As measured, unstrained AlN (P63mc) has a volume of 10.43 Å³/atom (diffraction). LDA predicts that AlN (Fm-3m) (-2% biaxial strain in the (110) plane) has a volume of 7.8 Å3/atom.

r2SCAN+D3(BJ) gives Sc3WO (Pm-3m) a volume of 16.3 Å3/atom.

HSE06 gives Pd3Hg (I4/mmm) a volume of 16.2 Å3/atom.

PET-OMat-S (machine-learned potential) predicts that Ga2AlN2Sb (Cm) has a volume of 15.9 Å3/atom.

SevenNet-l3i5 (machine-learned potential) predicts that TaNiGa (F-43m) has a volume of 15.6 Å3/atom.

PBEsol predicts that PbHgSeTe (Cm) has a volume of 31.9 Å3/atom.

r2SCAN+SOC predicts that V3Ta2TiC6 (P4mm) has a volume of 10.0 Å3/atom.

LAK predicts that BaNi3Cu2 (P6/mmm) has a volume of 16.4 Å3/atom.

HISS+SOC predicts that Ta2Ru2NiCo3 (C2/m) has a volume of 12.8 Å3/atom.

BEEF-vdW predicts that K4NiSb2S8 (P-1) has a volume of 30.5 Å3/atom.

PBEsol gives infinite-layer CaCuO2 (biaxially strained by -1.6% in the (110) plane) a volume of 11.2 Å3/atom.

r²SCAN gives SrRhSi (P4/nmm) a volume of 24.8 Å3/atom.

As measured, PtAl2 (Fm-3m) has a volume of 17.20 Å³/atom (diffraction). rev-vdW-DF2 predicts that fluorite-type platinum dialuminide has a volume of 17.4 Å3/atom.

r2SCAN+D3(BJ) predicts that Hf2TiS3Se2Te (Cm) has a volume of 23.9 Å3/atom.

GFN1-xTB (tight binding) gives PbGe8C (R3m) a volume of 23.4 Å3/atom.

HSE06+D3(BJ) gives In2Al2Te5S (Cm) a volume of 29.5 Å3/atom.

MACE-MPA-0 (machine-learned potential) predicts that Cu3Rh4Ge2 (P-3m1) has a volume of 13.4 Å3/atom.

HSE06 predicts that MgTl2SiSe4 (I-42m) has a volume of 27.3 Å3/atom.

vdW-DF predicts that Mg2TiZn6 (P6/mmm) has a volume of 16.5 Å3/atom.

PBEsol gives ZrInAl2 (P4/mmm) a volume of 18.5 Å3/atom.

GFN1-xTB (tight binding) predicts that InAlPAs (R3m) has a volume of 23.7 Å3/atom.

r²SCAN gives BeZnSe2 (P3m1) (-1.5% uniaxial strain parallel to [0001]) a volume of 19.8 Å3/atom.

r2SCAN+SOC predicts that LaMo2Si2C (P4/mmm) has a volume of 16.4 Å3/atom.

LDA gives Pb2Sn2S3Te (Pmmm) a volume of 25.7 Å3/atom.

LDA predicts that MoVC (I-42d) has a volume of 11.4 Å3/atom.

In the lab, unstrained InN (P63mc) shows a volume of 15.39 Å³/atom (diffraction). optB88-vdW gives B1 indium nitride (+1.5% uniaxial strain parallel to [110]) a volume of 13.4 Å3/atom.

PBEsol predicts that ScCuIn (P63/mmc) has a volume of 18.2 Å3/atom.

PBEsol gives Ti8Fe2ZnCd (I4/mmm) (-0.75% uniaxial strain parallel to [001]) a volume of 15.2 Å3/atom.

r²SCAN predicts that Y2RhPd (Fm-3m) has a volume of 20.7 Å3/atom.

Measurements on unstrained Mo (Im-3m) find a volume of 15.59 Å³/atom (diffraction). LDA predicts that molybdenum (Im-3m) (-0.5% uniaxial strain parallel to [110]) has a volume of 15.1 Å3/atom.

SOGGA11 predicts that Ti3C2N (Immm) has a volume of 10.1 Å3/atom.

HISS gives K2CaMgAs2 (P-4m2) a volume of 29.9 Å3/atom.